Calculated properties

- Co2AgCuAl6 (P3m1): DFT-LDA (remark: doubtful: it includes the strain energy of another functional's geometry) enthalpy of formation -0.35 eV atom⁻¹
- Ga1 O3 Sb1 (Pnma): vdW-DF-cx (remark: doubtful) directional harmonic mean hole mass ⟨1/mh*⟩⁻¹ 2.462 m_e
- chalcopyrite CdSiAs2 (I-42d), -2.25% biaxial strain in the (100) plane, other dimensions held: GGA-PBEsol directional harmonic mean hole mass ⟨1/mh*⟩⁻¹ 0.135 m_e, elastic strain energy 12.27 meV per atom, average in-plane normal stress (+ tensile, − compressive) -3.706 GPa
- Mg1 O6 Pb1 Ti1 Zn1 (R3), on the lattice of MgZnPbMnO6: HSE06 hybrid DFT calculated band gap Eg 3.46 eV
- chalcopyrite silver thioaluminate (I-42d), -2% biaxial strain in the (100) plane: r2SCAN meta-GGA calculated minimum direct band gap 2.571 eV; vs experiment: unstrained AgAlS2 (I-42d): band gap 3.13 eV (single crystal, room-temperature gap)
- Cd2 S1 Se2 Zn1 (Cmc2₁), -2.4% uniaxial strain along [100]: HSE06 hybrid DFT a 12.30 Å, unit-cell parameter b 7.301 Å, unit cell dimension c 6.801 Å, volumetric mass density 5.223 g/cc, nearest-neighbor distance averaged over all atoms 2.456 Å, shortest center-to-vertex distance in the Se coordination polyhedron 2.464 Å
- Ir1 Ru3 Zr2 (R-3m), +1.5% biaxial strain in the (0001) plane, other dimensions held: GGA-PBEsol calculated band gap Eg 0.00 eV
- Bi2 O9 Si3 (P6₃/m), at 6 GPa: HSE06 hybrid DFT calculated band gap Eg 4.96 eV
- Sc8Ge4TeSe3 (R-3m), on the lattice of Sc8Si4TeSe3: GGA-PBEsol (remark: doubtful: differences from other cells or methods may come from unequal k-meshes, smearings or other settings) K0 84 GPa
- B6 Ca1 O12 Pb2 (R-3): GGA-PBEsol calculated band gap Eg 4.30 eV
- Cu5 Ta1 (P-62m): TPSS (remark: doubtful: it includes the strain energy of another functional's geometry) energy per atom referenced to the P4/mmm structure 26.03 meV per atom
- Al2 C2 Cr3 Zr1 (P3m1): HSE06 hybrid DFT enthalpy of formation 0.15 eV atom⁻¹